| Crystal | Symmetry | System | measured | Theory | Remark | Result |
|---|---|---|---|---|---|---|
| GaW₂Ti | P4/mmm | - | - | DFT-PBEsol | - | volume per atom 15.2 Å³ per atom |
| InGaZnO4 | R3m | +1% uniaxial strain along [0001] | unstrained InGaZnO4 (R-3m): band gap 3.27 eV (powder, optical gap) | r²SCAN+D4 | - | calculated lowest direct bandgap 1.758 eV |
| Ga₂AgAu₂Sc | P3̄m1 | using the YAu₂AgGa₂ cell parameters | - | DFT-r2SCAN | - | DOS near EF (about ±0.2 eV) 0.465 states/eV per atom; isotropically averaged Drude plasma energy 5.732 eV; intraband plasma energy for polarisation parallel to the basal plane 5.761 eV; intraband plasma energy for polarisation parallel to the c axis 5.674 eV; ρ × λ (directional average) 11.14 10⁻¹⁶ Ω m²; ρ0λ within the basal plane 10.67 10⁻¹⁶ Ω m² |
| ordered Rb₀.₅K₁.₅NaAs | P3m1 | -1% uniaxial strain parallel to [112̄0] | - | DFT-HSE06 | without LO-TO splitting | highest optical phonon frequency at Γ 164 cm^-1 |
| PtCu₂ | Fd3̄m | - | - | DFT (LDA) | - | volume per atom 12.1 Å³ per atom |
| Sb4O2S2TeSe | Cm | - | - | r²SCAN+D3(BJ) | doubtful | hole effective mass mh* harmonically averaged over directions 0.509 m_0 |
| CrS₂ | Pa3̄ | - | - | TM | - | DOS near EF (about ±0.4 eV) 0.223 states/eV per atom; spin polarization near EF -41.06 %; maximum spin magnetic moment on a single atom 2.506 μB |
| GeBi4Te7 | P-3m1 | -0.8% uniaxial strain along [11-20] | unstrained GeBi4Te7 (P-3m1): band gap 0.21 eV (electrical resistivity) | DD-r²SCANH | - | calculated lowest direct bandgap 0.915 eV |
| ordered Mg₀.₅Cd₀.₂₅Zn₀.₂₅Se | P4̄m2 | biaxially strained by -1% in the (110) plane | - | DFT-r2SCAN | - | a 4.190 angstrom; lattice constant c 11.76 angstrom; volumetric mass density 4.363 g/cc; avg. NN distance rNN 2.540 angstrom; minimum distance from Cd to its nearest neighbors 2.637 angstrom; longest Cd–neighbour distance in the first coordination sphere 2.637 angstrom |
| AgPtPd2 | P4/mmm | - | - | DFT-PBEsol | doubtful | DOS near EF (about ±0.2 eV) 1.043 states/eV per atom; Fermi-surface average of vF 3.266 10⁵ m/s |
| VPdNi | P-6m2 | - | - | DFT-PBEsol | without LO-TO splitting | highest optical phonon frequency at Γ 275 cm^-1 |
| SrBa₂As₂ | P3̄m1 | - | - | DFT-PBEsol | without LO-TO splitting | highest optical phonon frequency at Γ 144 cm^-1 |